First-principles data

SrHfO3 [P4/mbm]
functional: DFT (PBE)
mean atomic volume: 14 Å3/atom

rock-salt ZrN
functional: DFT-LDA
mean atomic volume: 12 Å3/atom
experimental value: volume = 11.99 Å³/atom (diffraction)

Ni2In-type Mn2Sn, -1% uniaxial strain along [1-100]
functional: DFT (PBE)
mean atomic volume: 16 Å3/atom
experimental value: unstrained Mn2Sn (P63/mmc): volume = 15.48 Å³/atom (diffraction)

Ba3PbS4 [Pm-3m]
functional: optB88-vdW
mean atomic volume: 32 Å3/atom

Ge2Si [I-4m2], +2% biaxial strain in the (110) plane
functional: GFN1-xTB (tight binding)
mean atomic volume: 24 Å3/atom

CsAlF4 [I-4m2]
functional: DFT-LDA
mean atomic volume: 17 Å3/atom
experimental value: CsAlF4 (P-62m): volume = 16.12 Å³/atom (diffraction)

RuNi3Si4 [R3]
functional: PET-OMat-S (machine-learned potential)
mean atomic volume: 12 Å3/atom

ordered NbAs0.5P0.5 [Imm2], -0.75% biaxial strain in the (001) plane
functional: DFT (PBEsol)
mean atomic volume: 17 Å3/atom

Pt2SnSi [Pmn21]
functional: DFT (PBEsol)
mean atomic volume: 17 Å3/atom

ordered PbSe0.5Te0.5 [P3m1]
functional: revPBE
mean atomic volume: 42 Å3/atom

W4TaN5 [I4/m], at 3 GPa
functional: DFT (PBEsol)
mean atomic volume: 10 Å3/atom

Ti2HfCN2 [Imm2], -1% uniaxial strain along [100]
functional: PET-OMAD-S (machine-learned potential)
mean atomic volume: 10 Å3/atom